Task: estimate the HSE12s result for neutral interstitial Pb (Pb(i)) in SnPb5S5Te (No. 8) (36-atom cell).
Answer: calculated largest eigenvalue gap in the neighborhood of the Fermi level 0.647 eV and calculated energy gap between occupied and unoccupied states 0.325 eV

Task: estimate the MACE-MPA-0 (machine-learned potential) result for Sn replacing In (SnIn) in InYb3C (No. 221) (1 in 8).
Answer: substitution energy -1.05 eV

Task: estimate the PBEsol+D3 result for a sheet of Al2B4N5P (R3) (1 layer).
Answer: calculated band-gap energy 1.78 eV

Q: What does DFT (PBEsol) give for Sn2Ge3C (No. 156)?
A: The B_0 is 71 GPa.

Task: estimate the DFT-LDA result for HfSn2S6 (C2/m).
Answer: CBM effective mass 0.76 m_e

Task: estimate the r2SCAN meta-GGA result for the (110) face of Fe4ZrHf3 (No. 123) (6.6 Å film).
Answer: average distance from each atom to its closest neighbor 2.691 Å, film thickness (nucleus to nucleus) 4.811 Å and shortest nearest-neighbor distance 2.667 Å

Q: What does r²SCAN+SOC give for the (110) surface of Mg3Pd2In (P4/mmm) (4.4 Å film)?
A: The work function φ is 3.96 eV.

Q: What does DFT (PBEsol) give for Ca substituting for K (3-fold site) in K7NbAs4 (Pmn21) (1 in 14)?
A: The substitution energy is -0.21 eV.

Task: estimate the DFT (PBEsol) result for the (100) face of Zn3Au2Sc2 (No. 12) (8.8 Å film).
Answer: work function φ 3.72 eV

Task: estimate the HSE06 hybrid DFT result for Bi replacing Te (BiTe) (next to 4 Hg) in ZnHg2Te3 (No. 119) (1 in 15).
Answer: substitution energy 1.70 eV

Q: What does rev-vdW-DF2 give for Sb replacing S (SbS) in In2S2Te (No. 109) (1 in 12) (remark: doubtful)?
A: The net μ_spin per cell is 0.329 μ_B and the maximum local spin moment is 0.065 μ_B.

Task: estimate the HSE06+D3(BJ) result for a neutral vacant Mo site (VMo) in Mo2TiWS8 (No. 44) (24-atom cell) (remark: doubtful: the cell, or its vacuum, may be too small for this result).
Answer: density of states N(E) averaged over approximately E_F ± 0.4 eV 0.264 states/eV per atom

Task: estimate the DFT (PBEsol) result for AlMoNbTi (No. 99).
Answer: heat of formation -0.28 eV per atom

Task: estimate the r2SCAN meta-GGA result for N replacing C (NC) (site 6 of 6) in NbTa2Si3C6 (No. 156) (1 in 24).
Answer: substitution energy -1.21 eV

Task: estimate the HSE06 hybrid DFT result for LaLu2NbO7 (Cmcm).
Answer: heat of formation -3.50 eV per atom

Q: What does PET-OMat-S (machine-learned potential) give for Ru substituting for Rh (site 1 of 2) in La8Rh5Co (I-4) (1 in 10)?
A: The substitution energy is 1.19 eV.

Q: What does r²SCAN+rVV10 give for β-manganese(II) pyrovanadate?
A: The maximum local spin moment is 4.159 μ_B.
In the lab, Mn2V2O7 (alpha, triclinic, P-1) shows an ordered moment of 5.19 μB (single crystal, for Mn, 4 K, single-crystal neutron diffraction refinement).

Q: What does HSE06+D3(BJ) give for Te substituting for Br in Sc2S2BrI (Pmm2) (1 in 4) (remark: doubtful)?
A: The calculated largest eigenvalue gap in the neighborhood of the Fermi level is 1.276 eV.

Q: What does r2SCAN meta-GGA give for the (001) face of CrSc2C2 (No. 12) (16.5 Å film)?
A: The density of states N(E) averaged over approximately E_F ± 0.2 eV is 0.587 states/eV per atom.

Q: What does DFT (PBEsol) give for Ga substituting for Al in Sc2Al (P63/mmc) (1 in 12)?
A: The density of states N(E) averaged over approximately E_F ± 0.4 eV is 1.111 states/eV per atom.

Q: What does rev-vdW-DF2 give for the (100) surface of MgLaIrGe2 (I-4m2) (10.4 Å film)?
A: The work function φ is 3.80 eV.

Task: estimate the r2SCAN meta-GGA result for a neutral vacant Al site (VAl) in a sheet of AlCoCl6 (32-atom cell) (remark: doubtful: the run may have ended in a false, metastable or unconverged electronic or spin state).
Answer: net μ_spin per cell 7 μ_B and maximum local spin moment 2.897 μ_B

Task: estimate the DFT (PBEsol) result for Pd3Au4Fe2 (No. 12).
Answer: density of states N(E) averaged over approximately E_F ± 0.4 eV 0.776 states/eV per atom, spin polarization near the Fermi level -61.18 % and maximum local spin moment 3.214 μ_B

Task: estimate the HISS result for Pd replacing Pt (Pd(Pt)) (site 1 of 5) in ZnPt14V (No. 123) (1 in 28).
Answer: density of states N(E) averaged over approximately E_F ± 0.4 eV 0.672 states/eV per atom

Q: What does rVV10 give for an ultrathin sheet of Co2MnSe6 (No. 12) (1 layer)?
A: The average distance from each atom to its closest neighbor is 2.408 Å, the vertical distance between the top and bottom atoms is 2.994 Å, the a-axis length is 3.426 Å and the b-axis lattice constant is 17.57 Å.

Q: What does DFT (PBEsol) give for a neutral Au-on-Ga antisite (site 2 of 2) in Sc4AuGa3 (P4/mmm) (32-atom cell)?
A: The density of states N(E) averaged over approximately E_F ± 0.4 eV is 0.659 states/eV per atom.

Q: What does HSEsol give for the (001) face of TlNa4I5 (No. 71) (11.5 Å film)?
A: The ionization energy is 5.59 eV.

Task: estimate the HSE06 hybrid DFT result for the (010) face of Al2BAs3 (No. 44) (11.4 Å film).
Answer: electron affinity χ 3.78 eV

Q: What does r2SCAN meta-GGA give for the (010) face of Co2MoTi3Si3 (No. 38) (10.7 Å film)?
A: The γ_surf is 2.74 J/m2.

Q: What does DFT (PBEsol) give for a neutral vacant S site (VS) in Sn3Zr5S (No. 193) (36-atom cell) (remark: doubtful: the average over energy may be far from the value at the Fermi level itself, and can even change the other way)?
A: The density of states N(E) averaged over approximately E_F ± 0.4 eV is 0.520 states/eV per atom.

Task: estimate the AM05 result for Si substituting for N (next to 3 Mg, 1 Ti and 2 Zr) in Mg2ZrTiN4 (P2/m) (1 in 16).
Answer: calculated largest eigenvalue gap in the neighborhood of the Fermi level 0.257 eV and calculated energy gap between occupied and unoccupied states 0.000 eV

Q: What does DFT (PBEsol) give for NiRhY4 (No. 15)?
A: The heat of formation is -0.40 eV per atom.